Calculated properties

According to r²SCAN, Fr2 H6 Sn1 in P3̄m1 has a hole mass (harmonic mean over directions) of 1.271 m_e, a shear modulus (Hill average) of 9.86 GPa, a Young's modulus (Hill average) of 24.50 GPa, an elastic constant C11 of 36.75 GPa and an elastic constant C12 of 12.30 GPa.

At the AM05 level, In3 Pt7 in C2/m (remark: doubtful: it includes the strain energy of another functional's geometry) shows a formation energy of -0.37 eV per atom.

At the PBEsol+D3(BJ) level, C₆H₁₂N₄O₈Sn in P1̄ shows a computed band gap of 2.81 eV.

According to LDA+U, tetragonal BFO has a volume of 12.6 Å³ per atom. In the lab, BiFeO3 (R3c) shows a volume of 12.48 Å³/atom (diffraction).

According to HSE06+D3(BJ), S4 Se2 V1 Zr2 in P3m1 (remark: doubtful: it includes the strain energy of another functional's geometry) has a formation energy of -1.32 eV per atom.

According to r²SCAN, Fe7 Re4 Rh1 Si4 in P4̄3m has a density of states within about 0.4 eV of the Fermi level of 0.694 states/eV per atom, a spin polarisation near the Fermi level of 36.74 %, a shear modulus (Hill average) of 62.67 GPa, a Young's modulus (Hill average) of 174.4 GPa, an elastic constant C11 of 297.9 GPa and an elastic constant C12 of 252.2 GPa.

According to r²SCAN, zirconium silicon sulfide (ZrSiS) in P4/nmm ((110) in-plane biaxial strain of -2%) has an energy relative to the unstrained cell of 14.26 meV/atom and a mean in-plane stress, positive in tension of -6.971 GPa.

At the HSE level, La1 Si2 Sr1 Zn2 in P3̄m1 shows a density of states within about 0.2 eV of the Fermi level of 0.317 states/eV per atom.

At the GGA-PBEsol level, Ba2 Ga3 Ge1 in Imm2 (at the lattice parameters of Ba₂Si₃Ge) shows a density of states within about 0.2 eV of the Fermi level of 0.667 states/eV per atom.

At the N12 level, Co2 Mo3 Ru10 Ta1 in I4/mmm (at p = 2.5 GPa) shows a volume of 13.5 Å³ per atom.

According to HSE, I1 Ni1 O6 Rb1 in P312 (at p = 3 GPa) has a computed band gap of 3.30 eV.

At the MACE-MPA-0 (machine-learned potential) level, Sc3VHf3N8 in R-3m shows a bulk modulus of 213 GPa.

According to MACE-MPA-0 (machine-learned potential), Fe1 Ir2 Mo1 in P4/mmm has a lowest optical phonon at the zone centre (negative if imaginary) of 87.25 cm⁻¹.

According to LDA, TiSe2 in P63mc has a density of states within about 0.2 eV of the Fermi level of 0.354 states/eV per atom.

According to GGA-PBEsol, BaAgBr6 in C2/m has a formation energy of -1.02 eV per atom.

At the GGA-PBEsol level, Ge1 P4 V1 Zn2 in I4̄ shows a magnetic moment of 0.12 μB per atom.

At the r2SCAN+rVV10+SOC level, ordered Hf₀.₅Zr₁.₅PbAs in P3̄m1 (P3̄m1 atomic arrangement with 17% mixed pairs) (remark: doubtful: it includes the strain energy of another functional's geometry) shows a formation energy of -0.79 eV per atom.

According to LDA, Ag1 Zn1 Zr1 in P6̄2m has a volume of 17.3 Å³ per atom.

At the LDA level, As2 Ba2 Cd1 in Ibam (shear strain of +4.5% between the [001] and [010] directions) shows a computed smallest direct gap of 0.722 eV.

According to MACE-MPA-0 (machine-learned potential), Al2 Ba1 Ga2 O7 in P6₃/m (at p = 4.5 GPa) has a bulk modulus of 158 GPa.

At the HSE level, CsCl-type lead(II) selenide (remark: doubtful) shows a density of states within about 0.2 eV of the Fermi level of 0.212 states/eV per atom.

At the r²SCAN level, As2 B5 N3 in Cm shows a volume of 8.7 Å³ per atom.

According to WC, Co1 Ge1 V1 in P4/nmm has a volume of 14.3 Å³ per atom.

At the PET-OMat-S (machine-learned potential) level, K4Mg2SnSi in Amm2 shows a lowest optical phonon at the zone centre (negative if imaginary) of 57.46 cm⁻¹.

At the GGA-PBEsol level, N2 O1 S1 Sb2 Th4 in C222 (at the lattice parameters of Th₄N₂Bi₂SO) shows an onset of strong absorption (10 per μm) of 0.866 eV, a reflectance at 589 nm of 41.59 %, a refractive index at 589 nm of 4.118, an extinction coefficient at 589 nm of 1.416, a refractive index at 193 nm of 1.502 and an extinction coefficient at 193 nm of 1.733.

At the r²SCAN level, Al1 Mg2 N4 Sb1 in Pmn2₁ (-1.5% axial strain in the [001] direction) shows an electron effective mass of 0.25 electron masses.

At the GGA-PBEsol level, Au2 In1 Sm2 in Cmmm shows a magnetic moment of 2.35 μB per atom.

At the WC level, Co1 Ru3 Sc2 in R3̄m (under uniaxial strain of +2% in the [0001] direction, other dimensions fixed) shows a density of states within about 0.2 eV of the Fermi level of 0.934 states/eV per atom, a spin polarisation near the Fermi level of -24.60 % and a largest spin moment on one atom of 0.574 μB.

According to HSE06+BSE, CH₃Br in P2₁/c has a binding energy of the lowest direct exciton of 2.042 eV and a refractive index at 589 nm with excitons of 1.785.

According to LDA, H1 Nb1 S1 Se1 in R3m (-4.5% axial strain in the [112̄0] direction) has a computed band gap of 1.34 eV.

At the GW (G0W0@r2SCAN) level, Cu1 F1 Sr1 Te1 in P4/nmm shows a computed band gap of 2.42 eV.

At the LDA level, Cu9 Mn2 Sb1 in P4/mmm shows a density of states within about 0.4 eV of the Fermi level of 0.571 states/eV per atom, a spin polarisation near the Fermi level of -46.11 % and a largest spin moment on one atom of 3.453 μB.